Formula & Symmetry & System & Theory & Remark & Result & lab value \\
\hline
tetragonal ZrTa2C3 & P4/nmm, tetragonal & - & HSE & - & calculated band-gap energy 0.0 eV & - \\
monoclinic Ag4V & C2/m, monoclinic & - & PET-OMat-S (machine-learned potential) & - & bulk modulus B_0 85 GPa & - \\
monoclinic AlPbAgTe3 & Cm, monoclinic & - & HSE & - & lowest q = 0 optical phonon frequency ν_opt (minus sign if imaginary) 29.05 cm-1 & - \\
orthorhombic CdMgTe2 & Amm2, orthorhombic & - & GGA-PBEsol & - & average volume per atom 34 Å^3/atom & - \\
rhombohedral InHf2N & R3m, rhombohedral & - & r²SCAN & - & ab-plane electron-phonon resistivity at 300 K 19.54 μΩ-cm; c-axis ρ_e-ph at 300 K 46.32 μΩ-cm; λ_e-ph 0.352; electron mean free path at 300 K 7.250 nm & - \\
rhombohedral Sn3TeSe5 & R3, rhombohedral & - & DFT-LDA & - & lowest q = 0 optical phonon frequency ν_opt (minus sign if imaginary) 55.66 cm-1 & - \\
tetragonal Pd2BaP2 & I4/mmm, tetragonal & - & r²SCAN & - & formation energy -0.8 eV/atom & - \\
tetragonal AgO & I4_1/a, tetragonal & - & HSE & - & calculated band-gap energy 0.9 eV & AgO (P21/c): band gap 1.0 eV (lower end of a quoted experimental range) \\
monoclinic Hf4Te3Se & C2, monoclinic & - & r²SCAN & - & average volume per atom 23 Å^3/atom & - \\
1T-TaS2 & P-3m1 & +1.2% biaxial strain in the (0001) plane & r²SCAN & - & calculated band-gap energy 0.0 eV & - \\
cubic Li2ZrY & Fm-3m, cubic & - & HISS & without LO-TO splitting & top zone-centre optical mode 374 cm-1 & - \\
InGaZnO4 & R3m & +0.75% uniaxial strain along [1-100] & PET-OMat-S (machine-learned potential) & - & average volume per atom 12 Å^3/atom & - \\
LaAuZnAs2 & P3m1 & - & SCAN+rVV10 & - & formation energy -0.8 eV/atom & - \\
tetragonal BiPb2Sr & P4/mmm, tetragonal & under biaxial strain of -0.8% in the (110) plane & GGA-PBEsol & - & average volume per atom 30 Å^3/atom & - \\
rhombohedral CaHOF & R3m, rhombohedral & under biaxial strain of -0.8% in the (0001) plane & HSE & - & calculated band-gap energy 6.7 eV & - \\
rhombohedral TiYN2 & R-3m, rhombohedral & - & HSE & without LO-TO splitting & top zone-centre optical mode 604 cm-1 & - \\
tetragonal In5PdSc & P4/mmm, tetragonal & - & GGA-PBEsol & - & bulk modulus B_0 75 GPa & - \\
half-Heusler PtHfGe & - & uniaxially strained by +1.2% along [001] & DD-PBE0 & - & calculated band-gap energy 1.4 eV & - \\
orthorhombic Al3As2P & Imm2, orthorhombic & - & N12 & without LO-TO splitting & top zone-centre optical mode 429 cm-1 & - \\
trigonal HgCd3Se2Te2 & P3m1, trigonal & - & PET-OMat-S (machine-learned potential) & - & G_VRH 13.76 GPa; E_VRH 36.83 GPa; elastic stiffness constant C11 57.85 GPa; elastic stiffness constant C12 31.40 GPa; elastic stiffness constant C13 24.59 GPa; elastic stiffness constant C33 64.23 GPa & - \\
CsZn2BO3Cl2 & R32 & - & HSE & - & formation energy -2.0 eV/atom & - \\
trigonal HfCs2F6 & P-3m1, trigonal & lattice parameters set to Fr2HfF6 values & GGA-PBEsol & - & calculated smallest direct gap 7.187 eV & - \\
cubic Tl2Mg6N & Fm-3m, cubic & - & PET-OMat-S (machine-learned potential) & - & formation energy -0.2 eV/atom & - \\
trigonal TiBaP2O8 & P-3m1, trigonal & - & SevenNet-0+D3(BJ) (machine-learned potential) & - & formation energy -2.8 eV/atom & - \\